Computed values

With HSE06+D3(BJ), we obtain for ZrS<sub>2</sub> [P6<sub>3</sub>mc] (with the lattice vectors of ZrSe<sub>2</sub>) a bulk modulus K of 22 GPa. Measurements on ZrS2 (P-3m1) find a bulk modulus of 32.7 GPa (powder, synchrotron XRD without pressure medium).
Calculations on TiNiCo<sub>2</sub> [P4/mmm] with SevenNet-l3i5 (machine-learned potential) (remark: doubtful: it relaxed to a cell whose proportions differ from the given one's by over 8%) yield a bulk modulus K of 173 GPa.
With PET-OMat-S (machine-learned potential), we obtain for SrMoF<sub>6</sub> [Fm-3m] a bulk modulus K of 48 GPa.
Calculations on Mg4La4CdHg3In4 [P-43m] with r²SCAN yield a bulk modulus K of 52 GPa.